Simulation summary

| formula | space group | system | functional | remark | result | measured |
|---|---|---|---|---|---|---|
| rhombohedral lithium bismuthate(11-20) | R-3c | 8.2-Å-thick slab | TPSS | - | IP 7.26 eV | - |
| Pt | Fm-3m | - | r²SCAN | - | V/N 15.3 Å³ per atom | volume = 15.08 Å³/atom (diffraction) |
| rhombohedral ScAlSb2(11-20) | R3m | 8.9-Å-thick slab | LDA | doubtful: it includes the strain energy of another functional's geometry | surface energy per unit area 0.46 J/m2 | - |
| trigonal magnesium phosphide(11-20) | P-3m1 | 6.2-Å-thick slab | GGA-PBEsol | - | EA 3.99 eV | - |